DFT results

In experiments on AlN (F-43m), the smallest direct gap is 5.93 eV (film, spectroscopic ellipsometry). With PBEsol, we obtain for B1 aluminum nitride (-0.75% axial strain in the [001] direction) a computed lowest direct bandgap of 5.692 eV. Calculations on tetragonal PbHg2ZnTe4 in P-4m2, tetragonal with PBEsol (remark: doubtful) yield a hole effective mass (harmonic mean over directions) of 0.214 m₀. Calculations on monoclinic CoPtIr2Ge2Si6 in Pm, monoclinic (biaxially strained by -1% in the (001) plane) with MACE-MPA-0 (machine-learned potential) yield a strain energy of 1.482 meV/atom and a mean in-plane stress (negative in compression) of -1.508 GPa. Calculations on cubic NdNiBi in F-43m, cubic with LDA+U yield a magnetization M of 1.13 μB/atom. With PBEsol, we obtain for V2C in P-3m1 (on the lattice of Ta2C) a c44 of 8.99 GPa. In the lab, unstrained TiB2 (phase not stated) shows a band gap of 0 eV (a metal, no gap). Calculations on TiB2 in P6/mmm (on the lattice of InB2) with HSE06 yield a computed E_gap of 0.00 eV. Calculations on trigonal Ba3Sc2ZrO9 in P-3m1, trigonal with r2SCAN yield a heat of formation of -3.27 eV per atom. With HSE06, we obtain for trigonal Pb3Zn3Se5Te in P3m1, trigonal a computed E_gap of 0.84 eV. Calculations on Be2C3 in Pnnm with MACE-MPA-0 (machine-learned potential) (remark: doubtful: it relaxed to a cell whose proportions differ from the given one's by over 8%) yield a volume per atom of 8.2 Å^3/atom. With r2SCAN, we obtain for monoclinic Li7Mg5Ni4Ag2 in Cm, monoclinic (biaxially strained by +0.5% in the (001) plane) a longest Ni–neighbour distance in the first coordination sphere of 3.295 Å and a strain along the (001) plane normal of -0.292 %. With PBEsol, we obtain for tetragonal Ba4PbO5 in I4/m, tetragonal a Debye temperature derived from elastic moduli of 285.9 K. With PBEsol, we obtain for orthorhombic ordered ZnS0.5Se0.25Te0.25 in Aem2, orthorhombic (remark: doubtful: it relaxed to a cell whose proportions differ from the given one's by over 8%) a volume per atom of 22.0 Å^3/atom. With EV93, we obtain for C3H2F6O4S2 in P21 (at 1 GPa) (remark: doubtful) a conduction-band effective mass of 4.09 m₀. With HSE06, we obtain for HfCuGa2 in Cmcm (at 8 GPa) a mean density of states in a window of roughly ±0.2 eV centred on EF of 0.339 states/eV per atom. Calculations on La2Zr2O7 in C2/m with MGGAC yield a computed E_gap of 4.90 eV. With PBEsol, we obtain for a sheet of Sn3S4Se2 (+0.75% biaxial strain in its plane) (remark: doubtful) a conduction-band effective mass of 0.35 m₀.